Simulation summary

Compound  Space group  System  Theory  Remark  Calculated smallest direct gap [eV]  lab value
scheelite-type NaO₄I  -  -  DFT-r2SCAN  doubtful  2.672  -
Ga3P2As  Imm2  (010) surface, 17.8 Å film  HSE06@PBE  -  1.933  -
zinc blende InN (110) surface  -  8.9 Å film  DFT-PBE  -  0.478  bulk InN (zincblende, F-43m): band gap 0.61 eV (direct)
monoclinic InSe  C2/m  -  HSE06@PBE  -  1.672  InSe (rhombohedral, R3m): smallest direct gap 1.35 eV
PbS (10-10) surface  P6₃mc  3.6 Å film  DFT-HSE06  -  1.427  bulk PbS (rocksalt, Fm-3m): smallest direct gap 0.41 eV (300 K)
2H-ScCuO2  P63/mmc  -  DFT-PBE  -  2.200  ScCuO2 (3-layer polytype, R-3m): optical gap 3.88 eV (powder, UV-vis absorption spectra)
WMoSe₄  C2/m  sheet, 1 layer  HSE06@PBE  -  2.054  bulk WMoSe4 (alloy, P63/mmc): smallest direct gap 1.56 eV (optical absorption at room temperature)
zinc-blende CdSe  F-43m  -  DFT (LDA)  -  0.252  band gap 1.7 eV (zincblende, 300 K)
2H-WTe2  P63/mmc  -  rSCAN  -  1.106  -
InGaAsSb (11-20) surface  R3m  8.5 Å film  RPBE  -  1.100  -
Al2TeSe  R3m  sheet, 4 layers  DFT-HSE06  -  2.199  -
CdZnSe₂ (11-20) surface  R3m  12.6 Å film  DFT-PBE  -  1.315  bulk CdZnSe2 (alloy, F-43m): band gap 2.1 eV (experimental value quoted from Adachi's 2009 compilation)